Simulation summary

When the (110) surface of TaMn2B4 (space group Immm) is calculated with DFT (r2SCAN), the surface energy γ is 2.54 J/m2. We ran DFT (r2SCAN) on the dilute limit of Os doping in cubic GeNb (space group P213, no. 198) and found that its enthalpy of dissolution per Os atom is 0.09 eV, its solution energy of Os referenced to its chemical potential at saturation is 0.12 eV and its Os impurity relaxation volume Ω_rel is -6.5 Å³. We ran an optimally tuned hybrid (PBE-based, with a spin-orbit correction) on CaAl2Si2-type As2BaMg2 (space group P-3m1, no. 164) and found that its calculated band gap indirectness (E_dir − Eg) from the optimally tuned hybrid is 0.50 eV. We ran DFT (r2SCAN) on a (151) slab of orthorhombic NiPrSn2 (space group Cmcm, no. 63) (no spin) and found that its surface energy γ is 1.00 J/m2. We ran r2SCAN, against HSE06's band edges on Ni_{i} in tetragonal ordered Ba0.25Sr0.75TiO3 (space group I4mm, no. 107) and found that its depth of the deepest CTL from the closest band edge is 0.98 eV. We ran G0W0@r2SCAN on Ni4TiGeO8 (space group F-43m) (start: r²SCAN) and found that its r2SCAN+G0W0 band gap is 3.76 eV, its G0W0/r2SCAN lowest spin-allowed direct bandgap is 3.76 eV, its CBM spin splitting (G0W0, r²SCAN starting point) is 0.00 eV and its VBM spin splitting from G0W0 with an r2SCAN starting point is 0.00 eV. We ran r2SCAN+rVV10 on the (111) surface of ZrPdSn (space group F-43m) (remark: edges about 0.4 eV deeper on a face of like energy) and found that its CBM depth below vacuum (semi-local functional) is 3.52 eV and its semilocal ionisation potential IP = E_vac − EV is 4.08 eV. We ran DFT (r2SCAN) on rhombohedral GdO2Rb (space group R-3m, no. 166) and found that its V/N is 17.7 Å³ per atom. Measurements on GdO2Rb (R-3m) find a volume of 17.79 Å³/atom (diffraction).